Q: What does r2SCAN+SOC give for Al2Mo3Ti6W (I4mm)?
A: The formation energy is -0.22 eV per atom.

Task: estimate the DFT-HSE06 result for HgLaSi (I4_1md).
Answer: formation energy -0.63 eV per atom

Q: What does DFT (LDA) give for Al3Cu3S5Se (P31m)?
A: The formation energy is -0.78 eV per atom.

Q: What does DFT-r2SCAN give for Hf4GeC2P (P-6m2)?
A: The formation energy is -1.09 eV per atom.

Task: estimate the BEEF-vdW result for As3Y2Zr (I4/mmm).
Answer: formation energy -1.35 eV per atom

Task: estimate the PET-MAD-S 1.6 (machine-learned potential) result for TaNb3Ga4 (Cm).
Answer: formation energy -0.37 eV per atom

Q: What does DFT (LDA) give for S2Si (Pna2_1)?
A: The formation energy is -0.73 eV per atom.
As measured, S2Si (Ibam) has a formation enthalpy of -250 kJ/mol (298 K, thermochemical tables).

Task: estimate the DFT-HSE06 result for B2BaO6Pb (R-3).
Answer: formation energy -2.19 eV per atom

Task: estimate the DFT-HSE06 result for LaAuAl (P-62m) (remark: doubtful: it includes the strain energy of another functional's geometry).
Answer: formation energy -0.79 eV per atom

Q: What does DFT-HSE06 give for AlPSeZn (R3m)?
A: The formation energy is -0.79 eV per atom.

Q: What does rMS-RPBEl give for ordered Ga0.8Al0.2P (R3m) (remark: doubtful: it includes the strain energy of another functional's geometry)?
A: The formation energy is -0.45 eV per atom.

Q: What does DFT-PBEsol give for LuS4Sb (C2/c) (remark: doubtful: it relaxed to a cell whose proportions differ from the given one's by over 8%)?
A: The formation energy is -0.82 eV per atom.

Q: What does SevenNet-0 (machine-learned potential) give for AgGe2Li3O6 (P2_1)?
A: The formation energy is -1.66 eV per atom.

Q: What does DFT (LDA) give for Ag2SeSrTe (P3m1) (remark: doubtful: it includes the strain energy of another functional's geometry)?
A: The formation energy is -0.73 eV per atom.

Task: estimate the WC result for calcite-type BO3Sc (remark: doubtful: it includes the strain energy of another functional's geometry).
Answer: formation energy -3.09 eV per atom

Q: What does rVV10 give for S2Te4Ti3 (P1)?
A: The formation energy is -0.80 eV per atom.

Q: What does DFT-PBEsol give for Al3As8GaIn4 (P-4m2)?
A: The formation energy is -0.29 eV per atom.

Q: What does RPA@r2SCAN give for LaO4Sb (I4_1/a)?
A: The formation energy is -2.53 eV per atom.

Task: estimate the TM result for Sc3Hf2AlRh6 (Immm).
Answer: formation energy -0.94 eV per atom

Task: estimate the DFT-HSE06 result for Al2BiO8Sb (Cmmm).
Answer: formation energy -1.89 eV per atom

Task: estimate the rVV10 result for O5SbV (P4/nmm) (remark: doubtful: it relaxed to a cell whose proportions differ from the given one's by over 8%).
Answer: formation energy -1.76 eV per atom

Task: estimate the DFT-PBEsol result for Mn3Si2W3 (R32).
Answer: formation energy -0.22 eV per atom

Q: What does DFT-PBEsol give for F6LiOs (R-3)?
A: The formation energy is -2.13 eV per atom.

Task: estimate the DFT-HSE06 result for ordered Cs0.5Rb1.5S (P-4m2).
Answer: formation energy -1.07 eV per atom

Q: What does DFT-r2SCAN give for SrPd2Al (Pmmn)?
A: The formation energy is -0.79 eV per atom.

Q: What does AM05 give for AgP2 (P2_1/c) (remark: doubtful: it includes the strain energy of another functional's geometry)?
A: The formation energy is -0.04 eV per atom.
In experiments on it, the formation enthalpy is -46.05 kJ/mol.

Task: estimate the PET-OMat-S (machine-learned potential) result for AlGa2In2Sb5 (I-4m2).
Answer: formation energy -0.12 eV per atom

Task: estimate the WC result for LiBO2 (I-42d).
Answer: formation energy -2.45 eV per atom
As measured, LiBO2 (P21/c) has a formation enthalpy of -1032.2 kJ/mol (298.15 K).

Q: What does AM05 give for Hg2LiS4Tl (I-42m) (remark: doubtful: it includes the strain energy of another functional's geometry)?
A: The formation energy is -0.36 eV per atom.

Task: estimate the r2SCAN+rVV10 result for Rh2CuGe (P4/mmm).
Answer: formation energy -0.32 eV per atom

Q: What does DFT-r2SCAN give for Mg4SSe2Te (P-4m2)?
A: The formation energy is -1.39 eV per atom.

Q: What does SevenNet-0 (machine-learned potential) give for CaAs2 (C2/m)?
A: The formation energy is -0.72 eV per atom.